Simulation summary

- silicon carbide (SiC) (space group P63/mmc, No. 194): GFN1-xTB (tight binding) energy relative to the P3m1 structure 850.1 meV/atom
- Al2NP (space group R3m, No. 160): PBE density 2.683 g/cm³, mean distance to the nearest neighbour 2.059 Å, lattice constant a 3.485 Å, lattice constant c 34.94 Å, mean distance from the Al site to its first shell of neighbours 2.137 Å
- B2NP (space group P3m1, No. 156): MACE-MPA-0 (machine-learned potential) volume 9 Å³ per atom
- Rb2MnS2 (space group Ibam, No. 72): r²SCAN largest spin moment on one atom 4.351 μB
- silver carbonate (Ag2CO3) (space group C2/c, No. 15), lattice parameters set to K2CO3 values: HSE06 theoretical smallest direct gap 2.054 eV
- CuGaW2O8 (space group P2, No. 3): PBEsol theoretical band gap 0.6 eV
- zinc-blende gallium arsenide (space group F-43m, No. 216), sheared by +1.5% between the [110] and [001] axes: LDA theoretical smallest direct gap 0.384 eV; vs experiment: unstrained GaAs (sphalerite, F-43m): band gap 1.42 eV (298 K)
- BeCd2S2Se (space group P3m1, No. 156): r²SCAN lattice constant a 3.957 Å, lattice constant c 10.02 Å, density 4.604 g/cm³, mean distance to the nearest neighbour 2.346 Å
- Fe (space group Fm-3m): PBE density of states within about 0.2 eV of the Fermi level 1.734 states/eV per atom, mean Fermi velocity 3.550 10⁵ m/s
- GaIn2BN4 (space group Pm, No. 6): HSE06@PBE theoretical smallest direct gap 1.383 eV
- Si2CGe (space group P-4m2, No. 115): PBE volume 15 Å³ per atom
- TiCoIrAl (space group P4mm): PBE volume 14 Å³ per atom
- HoFe3B3 (space group P63/mmc, No. 194): PBE volume 12 Å³ per atom
- platinum diselenide (PtSe2), ultrathin sheet, uniaxially strained in-plane by +2.4%, normal to a shortest lattice vector, remaining dimensions unchanged: GFN1-xTB (tight binding) hole mass (harmonic mean over directions) 2.003 m_e, energy relative to the unstrained cell 3.742 meV/atom, uniaxial stress, positive in tension 1.248 N/m
- Hf2ZrTiN4 (space group Cm, No. 8): rSCAN density of states within about 0.2 eV of the Fermi level 0.356 states/eV per atom
- GeSi11C2 (space group R3m, No. 160), +2.4% biaxial strain parallel to (0001): PET-OMat-S (machine-learned potential) volume 18 Å³ per atom
- Ti3TaNb4Ru8 (space group P4mm, No. 99), +0.5% biaxial strain parallel to (100): r²SCAN density of states within about 0.4 eV of the Fermi level 0.711 states/eV per atom, mean in-plane stress, positive in tension 2.218 GPa
- Zr3TiO8 (space group C222, No. 21): PBEsol volume 14 Å³ per atom
- orthorhombic barium chloride, +1.5% biaxial strain parallel to (100): PBEsol lattice constant a 7.669 Å, lattice constant b 4.757 Å, lattice constant c 9.500 Å, density 3.991 g/cm³, mean distance to the nearest neighbour 3.113 Å, shortest distance from Ba to its first shell of neighbours 3.078 Å; vs experiment: BaCl2 (Pnma): a = 7.865, b = 4.731, c = 9.421 Å (quoted from Brackett et al., on the paper's own axes); unstrained BaCl2 (Pnma): density 3.9 g/cm³ (298 K)
- molybdenum disulfide (MoS2), ultrathin sheet, lattice parameters set to MoSe2 values: PBEsol (remark: without LO-TO splitting) highest zone-center phonon 452 cm⁻¹
- BaSrHf2O6 (space group P4/mmm, No. 123), (001)-plane biaxial strain: +1.6%, cell clamped out of plane: vdW-DF-cx energy relative to the unstrained cell 9.430 meV/atom, mean in-plane stress, positive in tension 6.305 GPa
- PbBi2Se4, ultrathin sheet, uniaxial ΔL/L0 = +3% along the in-plane direction orthogonal to a shortest lattice vector: r²SCAN mean distance to the nearest neighbour 2.946 Å, height between the outermost atoms 10.48 Å, shortest distance from Pb to its first shell of neighbours 3.063 Å, longest distance from Pb to its first shell of neighbours 3.080 Å, transverse strain in the plane -0.731 %
- B8 magnesium telluride, -2% biaxial strain parallel to (10-10): SevenNet-l3i5+D3(BJ) (machine-learned potential) energy relative to the unstrained cell 5.168 meV/atom, mean in-plane stress, positive in tension -1.649 GPa
- α-germanium nitride: PET-OMat-S (machine-learned potential) volume 13 Å³ per atom